Sc₂HfGa₅ [I4mm] was studied in vdW-DF3-opt1 (remark: doubtful: it includes the strain energy of another functional's geometry), where its formation energy equals -0.55 eV atom⁻¹. MnP-type tungsten phosphide (+3% biaxial strain in the (001) plane) was studied in r2SCAN, where its maximum first-shell bond length around tungsten equals 2.558 Å and its ε_zz (z normal to the (001) plane) equals -2.246 %. WMoCoAl [F-43m] was studied in PBEsol, where its compression modulus equals 238 GPa. Within PBEsol, Pt₄Cu [I4/mmm] is found to have a volume per atom of 14.3 A^3/atom. HfIn₂Tl [I-4m2] was studied in optB88-vdW (remark: without LO-TO splitting), where its highest-frequency Γ mode without LO–TO splitting equals 139 cm^-1. Within SG4, CsHSe [P21/m] is found to have a calculated smallest valence-to-conduction band gap at the same k-point of 2.720 eV. Within LDA, Al₃TiRh₄ [P4/mmm] (remark: doubtful: it includes the strain energy of another functional's geometry) is found to have a formation energy of -1.04 eV atom⁻¹. TaNb₂Au₆In₃ [Cmmm] was studied in HSE06, where its volume per atom equals 18.4 A^3/atom. Within r2SCAN, CaHfAu₂ [P4/mmm] is found to have a volume per atom of 21.6 A^3/atom. Zn2AgGa [P4/mmm] was studied in LDA, where its volume per atom equals 14.9 A^3/atom. Ba₃Hg₂Cd₂As₄ [P-3m1] was studied in PBEsol, where its ρ_calc equals 7.209 g/cm^3, its average nearest-neighbor distance ⟨d_NN⟩ equals 2.891 Å, its lattice parameter along the a axis equals 4.597 Å, its c lattice constant equals 16.84 Å and its average of the 3 shortest interatomic distances from the Hg site equals 2.704 Å. Rb₂TaSBr₅ [I4mm] was studied in DD-r2SCANH, where its calculated smallest valence-to-conduction band gap at the same k-point equals 4.005 eV. Na₂CdSnTe₄ [I-4] was studied in HSE06, where its volume per atom equals 38.6 A^3/atom. LaZnSi [P-6m2] was studied in LDA, where its volume per atom equals 21.3 A^3/atom. Within r2SCAN, ordered In₀.₅Ga₂.₅N₂As [P1] is found to have a formation energy of -0.29 eV atom⁻¹. Within PBEsol, NbPtGe [P63mc] (on the lattice of ZrPtGe) is found to have a N(E) within ~0.2 eV of E_F of 1.077 states/eV per atom, a Drude plasma energy ħω_p averaged over directions of 2.769 eV, an ω_p (basal plane) of 2.133 eV, a c-axis unscreened plasma energy of 3.729 eV, a direction-averaged ρλ of 14.53 10⁻¹⁶ Ω m² and a bulk resistivity × MFP, basal plane of 21.08 10⁻¹⁶ Ω m². Within HSE06, ordered Al₀.₇₅Ga₀.₂₅O [P1] (-2.4% uniaxial strain along [001]) is found to have a calculated smallest valence-to-conduction band gap at the same k-point of 3.744 eV. Within r2SCAN, ScYInGa [P4mm] is found to have a bulk resistivity × MFP, basal plane of 18.10 10⁻¹⁶ Ω m² and an out-of-plane (c-axis) ρλ product of 18.75 10⁻¹⁶ Ω m². Re₆AlGe [Pm-3] was studied in HSE06, where its ν_VRH equals 0.359, its longitudinal wave velocity of the polycrystalline aggregate equals 5.140 km s⁻¹, its aggregate shear-wave velocity V_S equals 2.413 km s⁻¹ and its Debye temperature from elastic constants equals 332.0 K. Within HSE06, epsilon-Ag₃Sn is found to have a formation energy of -0.03 eV atom⁻¹. Measurements on Ag3Sn (Pmmn) find a formation enthalpy of -16.8 kJ/mol, or -0.0435 eV/atom (298 K). Within PET-OMAD-S (machine-learned potential), Ga3Al2BAs6 [P3m1] (+0.8% biaxial strain in the (0001) plane) is found to have a volume per atom of 21.5 A^3/atom. NaLi2As [Fm-3m] was studied in vdW-DF-cx, where its formation energy equals -0.63 eV atom⁻¹. Within LDA, AlPSiS [P3m1] is found to have a static dielectric constant ε_0 of 9.2. Within r2SCAN, Cu₃Y₂AlO₆ [C2/m] (remark: doubtful: the cell and its end members may not have kept one structure) is found to have a formation energy referenced to the R-3m phases of CuAlO₂ and CuYO₂ of 74.12 meV atom⁻¹. ordered CdS₀.₂Se₀.₄Te₀.₄ [R3m] was studied in PET-OMat-S (machine-learned potential) (remark: without LO-TO splitting), where its highest-frequency Γ mode without LO–TO splitting equals 192 cm^-1. Within HSE06, zinc aluminum selenide (ZnAl₂Se₄) [P-42m] (remark: doubtful: the differences between the cells may be largely numerical noise or rounding) is found to have a calculated smallest valence-to-conduction band gap at the same k-point of 3.072 eV. Measurements on ZnAl2Se4 (I-4) find a band gap of 3.52 eV (13 K, optical energy gap). Na₃TeF [Pm-3m] (+2.4% uniaxial strain along [111]) was studied in r2SCAN+D4, where its static dielectric constant ε_0 equals 9.6. Sc₂MgSe₄ [R3m] was studied in r2SCAN+D3(BJ)-ATM, where its electron effective mass equals 1.09 m_e. Within PBEsol, KLiCdO₂ [P3m1] is found to have a C13 of 44.61 GPa, a C33 of 119.1 GPa, a C44 of 35.29 GPa, a ν_VRH of 0.280, a longitudinal wave velocity of the polycrystalline aggregate of 4.942 km s⁻¹ and an aggregate shear-wave velocity V_S of 2.730 km s⁻¹. Within WC, BaMg₂P₂O₈ [P-3] is found to have a formation energy of -2.79 eV atom⁻¹. Co₆ZnGaSn₄ [P6/mmm] was studied in PET-OMat-S (machine-learned potential), where its formation energy equals -0.04 eV atom⁻¹. Within GFN1-xTB (tight binding), In3AlP4 [R3m] (+0.75% shear strain between [11-20] and [0001]) is found to have a strain energy per atom of 0.106 meV atom⁻¹ and a shear stress of 0.177 GPa.